Computed values

According to r2SCAN, WRh3 (space group P6_3/mmc) has a resistivity at 300 K of 21.6 μΩ cm.
According to PBEsol, Ca2RuZnO6 (space group I4/m) (in the unit cell of Sr2RuZnO6) has a net moment of 0.20 μB per atom.
In the lab, In0.5Al0.5P (alloy, F-43m) shows a smallest direct gap of 2.69 eV (film, 5 K). At the GW (G₀W₀@PBEsol) level, CuPt-type In0.5Al0.5P shows a calculated band gap of 1.97 eV.
According to LDA, AsSeCl (space group P3m1) (+1.5% isotropic strain within the (0001) plane) has a lowest optical phonon at the zone centre (negative if imaginary) of 113.8 cm⁻¹.
At the PBEsol level, SbAsO4 (space group I4_1/a) shows a mean electron mass of 0.59 electron masses.
According to vdW-DF-cx, CuHg2GaS4 (space group I-4) has a volume of 22.2 Å³ per atom.
At the PBEsol level, CsLaSTe (space group R3m) shows a volume of 36.1 Å³ per atom.
According to PBEsol, ordered Mg0.5Cd0.5SiP2 (space group I-4) has a static permittivity of 12.3.
According to r2SCAN, ordered Zn0.5Cd0.5S0.25Se0.5Te0.25 (space group Amm2) has a lowest optical phonon at the zone centre (negative if imaginary) of 37.71 cm⁻¹.
According to rVV10, Hf2TiSe6 (space group R-3) (ε_biax = +3% in the (0001) plane, all other strains zero) has an energy relative to the unstrained cell of 17.46 meV/atom and a mean in-plane stress, positive in tension of 3.590 GPa.
According to BEEF-vdW, Cu2HfP2 (space group P-3m1) (remark: without LO-TO splitting) has a top optical phonon of 341 cm⁻¹.
At the PBEsol level, Cu4AlSn (space group F-43m) shows a calculated band gap of 0.00 eV.
At the HSE06 level, NbMn4Al (space group F-43m) shows an energy of formation of 0.14 eV per atom.
According to rVV10, HfZrSnS6 (space group Cm) has a volume of 23.4 Å³ per atom.
Measurements on unstrained Mg2SiO4 (Fd-3m) find a volume of 9.36 Å³/atom (diffraction). At the SCAN+rVV10 level, Mg2SiO4 (space group Fd-3m) (+2% isotropic strain within the (110) plane) shows a volume of 9.5 Å³ per atom.
According to optB88-vdW, AgZnSO4F (space group C2/c) has a mean electron mass of 0.47 electron masses.